Simulation summary

| Crystal | Space group | Theory | Compression modulus [GPa] | lab value |
|---|---|---|---|---|
| Rh3SnGe2 | P-62m, #189 | DFT (r2SCAN) | 163 | - |
| Ca3LaSi8 | P-3m1, #164 | DFT (r2SCAN) | 71 | - |
| HgWAsPSe2 | P3m1, #156 | r2SCAN+rVV10 | 39 | - |
| RbTlCr2V6O16 | P1, #1 | r2SCAN+U | 148 | - |
| TaNi2B2 | I4/mmm, #139 | DFT (r2SCAN) | 298 | - |
| zinc tin nitride | Pmc21, #26 | r2SCAN+rVV10 | 157 | - |
| Mg2FeGaAl2O8 | Imm2, #44 | r2SCAN+U | 199 | - |
| MgZr3N4 | Pm-3m, #221 | DFT (r2SCAN) | 245 | - |
| WC-type zirconium monosulfide | P-6m2, #187 | r2SCAN+rVV10 | 151 | - |
| perovskite-type rubidium tantalate | - | DFT (r2SCAN) | 205 | - |
| Zn(OH)2·H2O | Cc, #9 | DFT (r2SCAN) | 49 | - |
| lithium cobalt oxide | Pnma, #62 | DFT (r2SCAN) | 193 | LiCoO2 (layered rhombohedral (O3), R-3m): bulk modulus 141 GPa (powder, 300 K, high-pressure synchrotron XRD) |
| BeSiO3 | R-3c, #167 | DFT (r2SCAN) | 296 | - |
| Ba3Ga2Ge4 | Cmcm, #63 | DFT (r2SCAN) | 46 | - |
| ordered Rb0.75Li0.25Br | C2/m, #12 | r2SCAN+rVV10 | 15 | - |
| CaNd2Te4 | I-42d, #122 | r2SCAN+rVV10 | 50 | - |
| Rb7GaP8O24 | P1 | r2SCAN+rVV10 | 30 | - |
| BaIr4Be4 | P42/n, #86 | DFT (r2SCAN) | 139 | - |
| Hf5O2N5 | C2/m, #12 | DFT (r2SCAN) | 255 | - |
| sodium cuprate(III) | P21/c, #14 | r2SCAN+U | 76 | - |
| ScTiTe2 | P-3m1, #164 | DFT (r2SCAN) | 63 | - |
| Cu6Cr3RhMo4O24 | P1, #1 | DFT (r2SCAN) | 113 | - |
| RuAs4 | P-1, #2 | DFT (r2SCAN) | 118 | - |
| Tl3MnO3 | P-1, #2 | r2SCAN+U | 16 | - |